[PBE+D3] CsO3Cl (space group R3m, rhombohedral): volume per atom = 19.8 Å³ per atom; vs expt.: volume = 19.67 Å³/atom (298 K, diffraction)
[PBE+D3(BJ)] rhombohedral MoS2: volume per atom = 17.2 Å³ per atom; vs expt.: volume = 17.61 Å³/atom (diffraction)
[PBEsol] HfWV2O8 (space group Pmmm): volume per atom = 10.9 Å³ per atom
[r2SCAN+D3(BJ)] HfSSe (space group C2/m, monoclinic): volume per atom = 23.7 Å³ per atom